DFT results

* ScAl2N3 (space group P6_3mc): DFT (r2SCAN) (remark: without LO-TO splitting) ω_max(Γ) 840 cm-1
* yttrium nickel borocarbide (space group I4/mmm), -1% uniaxial strain parallel to [001]: MACE-MPA-0 (machine-learned potential) atomic volume 10.8 A^3/atom
* Sr2CuTl2O6 (space group Cmce), -2.4% uniaxial strain along [010]: DFT (PBEsol) atomic volume 14.2 A^3/atom
* PtCuSn2 (space group Pnnm), (001)-plane biaxial strain: -1.5%: DFT (PBE) (remark: doubtful) ⟨σ_∥⟩ (tension positive) -2.456 GPa
* ordered W0.5Mo0.5O2 (space group P-6m2), -1% uniaxial strain parallel to [1-100]: DFT (LDA) E_strain 1.632 meV per atom, stress along the uniaxial loading direction (positive for tension) -4.938 GPa
* NaY2FeO6 (space group R-3): DFT (PBEsol) net spin moment 0.30 μB per atom
* trirutile cobalt(II) tantalate, ferromagnetic configuration: DFT (r2SCAN) atomic volume 11.4 A^3/atom; vs expt.: CoTa2O6 (P42/mnm): volume 11.43 Å³/atom (diffraction)
* cubic perovskite CaSnO3 (space group Pm-3m), at 10 GPa: HSE06@PBE calculated band gap 4.31 eV; vs expt.: CaSnO3 (orthorhombic perovskite) at ambient pressure: band gap 4.4 eV
* ordered ZnS0.5Se0.5 (space group P-4m2): PET-OMAD-S+D3(BJ) (machine-learned potential) atomic volume 20.1 A^3/atom
* TmSc (space group P-6m2): MACE-MPA-0 (machine-learned potential) lowest zone-centre optic mode frequency (negative when imaginary) 108.2 cm-1
* Hf2Nb3C5 (space group R-3m): MACE-MPA-0 (machine-learned potential) formation enthalpy -0.76 eV per atom
* K2PtC2 (space group P-3m1): DFT (r2SCAN) electron effective mass m* 0.26 m₀